Calculated properties

## CuBiW2O8 (#1), under biaxial strain of -1% in the (001) plane
DFT (PBEsol) results
lattice parameter a: 4.959 Å
b lattice parameter: 5.962 Å
lattice constant c: 6.216 Å
volumetric mass density: 8.081 g/cm³
average nearest-neighbor distance ⟨dNN⟩: 1.864 Å
shortest Cu–neighbor distance in the first coordination shell: 1.810 Å
lab value: CuBiW2O8 (P1): a = 6.074, b = 6.083, c = 5.006 Å (crystal structure determination, on the paper's own axes)

## MnFe2Co3 (#123), under biaxial strain of -1.2% in the (110) plane
r2SCAN meta-GGA results
lattice parameter a: 2.834 Å
lattice constant c: 8.453 Å
volumetric mass density: 8.400 g/cm³
average nearest-neighbor distance ⟨dNN⟩: 2.416 Å
shortest Co–neighbor distance in the first coordination shell: 2.397 Å
maximum distance from Co to its first-shell neighbors: 2.951 Å